First-principles data

| compound | symmetry | system | theory | remark | volume [Å³/atom] | observed |
|---|---|---|---|---|---|---|
| tetragonal Y₃ZnGa₂ | I4/mmm, #139 | +1.5% biaxial strain in the (001) plane | SevenNet-0 (machine-learned potential) | - | 23.4 | - |
| Zr4TaN4 | I4/m | - | PET-OMAD-S (machine-learned potential) | - | 12.7 | - |
| tetragonal Fe₄CoPdNi₂ | I4/mmm, #139 | - | PET-OMat-S (machine-learned potential) | - | 11.9 | - |
| GaVSe4 | Pnc2 | - | r2SCAN | - | 21.0 | - |
| SrMg5Sn2O | Cm | - | HSE06 | - | 21.8 | - |
| BaSrZrTiO6 | F-43m | +4.5% uniaxial strain along [001] | rigid-ion Morse (force field) | - | 13.7 | - |
| trigonal SrCaAu₂Pb₂ | P3̄m1, #164 | - | PBEsol | - | 25.9 | - |
| monoclinic ZnWO₄ | P2/c, #13 | at 10 GPa | MACE-MPA-0+D3(BJ) (machine-learned potential) | - | 10.7 | ZnWO4 (P2/c) at ambient pressure: volume = 11.07 Å³/atom (293 K, diffraction) |
| monoclinic C₁₆H₁₀HgN₄S₄ | C2, #5 | -0.8% biaxial strain in the (001) plane | HSE06+D3 | - | 12.7 | unstrained C16H10HgN4S4 (C2): volume = 12.51 Å³/atom (105 K, diffraction) |
| triclinic SrCaMg₄Cu₄ | P1̄, #2 | - | PBEsol | - | 21.6 | - |
| orthorhombic LaTeO | Cmce, #64 | - | r2SCAN | - | 23.7 | - |
| Cu2ZnSiS2Se2 | Fmm2 | at 8 GPa | r2SCAN | - | 17.9 | - |
| Ru6BSi2 | P-62m | - | HSE06 | - | 12.1 | - |
| tetragonal Ca₂PbO₄ | I4/mmm, #139 | - | r2SCAN | - | 15.2 | Ca2PbO4 (Pbam): volume = 13.73 Å³/atom (diffraction) |
| rhombohedral In₆GaN₇ | R3, #146 | - | PBEsol | - | 14.8 | - |
| Nb4Sn3 | I4/mmm | - | r2SCAN | - | 19.6 | - |
| rhombohedral SnGe₁₁Si₂ | R3m, #160 | at 2 GPa | PBEsol | - | 22.5 | - |
| Ta3Mo5 | R32 | - | TM | - | 16.7 | - |
| trigonal Cu₂GaAlO₄ | P3̄m1, #164 | - | revTPSS | - | 10.5 | - |
| GeF4 | I-43m | - | rev-vdW-DF2 | doubtful: two programs disagree under rev-vdW-DF2 | 15.8 | volume = 16.50 Å³/atom (diffraction) |
| hexagonal Ti₄C₂PSe | P6̄m2, #187 | - | PBEsol | - | 12.6 | - |
| tetragonal Rb₂CaSnTe₄ | I4̄2m, #121 | - | PET-OMAD-S+D3(BJ) (machine-learned potential) | - | 33.2 | - |
| Ag2Li2TiS4 | I-42m | +2% uniaxial strain along [001] | PBEsol | - | 20.3 | - |
| monoclinic MgZn₇O₈ | Cm, #8 | - | PBEsol | - | 11.9 | - |
| tetragonal YSi₂ | - | +0.5% biaxial strain in the (110) plane | SevenNet-l3i5 (machine-learned potential) | - | 19.5 | unstrained YSi2 (P6/mmm): volume = 17.71 Å³/atom (diffraction) |
| orthorhombic Rh₅RuAl₆ | Cmmm, #65 | - | vdW-DF-C09 | - | 13.3 | - |
| cubic CS₂ | Pa3̄, #205 | +0.8% biaxial strain in the (001) plane | rev-vdW-DF2 | - | 26.2 | - |
| tetragonal MgAu₂SnSe₄ | I4̄, #82 | - | HSE06 | - | 27.0 | - |
| tetragonal FeRu₃ | I4/mmm, #139 | - | TM | not the ground state | 13.0 | - |
| tetragonal Ca₂HfTiO₆ | I4/m, #87 | +1.6% uniaxial strain along [100] | SevenNet-0 (machine-learned potential) | - | 12.4 | - |
| Fe9Mo3Co2 | Amm2 | at 15 GPa | r2SCAN | doubtful | 11.7 | - |
| NaTlAs | C2/m | - | r2SCAN | - | 26.3 | - |